{"compound": "cubic perovskite O3SnSr", "measured": "O3SnSr (Pnma): band gap 3.9 eV (powder, 295 K, UV-Vis-NIR reflectance)", "method": "GW (G0W0@PBE)", "calculated VBM–CBM gap [eV]": 3.04}
{"compound": "TiZr2N3", "space_group": "P-3m1", "method": "PET-OMAD-S (machine-learned potential)", "mean atomic volume [A^3/atom]": 11.0}
{"compound": "AlLa2O6Sc", "space_group": "No. 123", "method": "r2SCAN meta-GGA", "calculated Eg^dir [eV]": 3.411}
{"compound": "InGaS2", "space_group": "P-3m1", "method": "r2SCAN+rVV10", "remark": "without LO-TO splitting", "ω_max(Γ) [cm-1]": 332}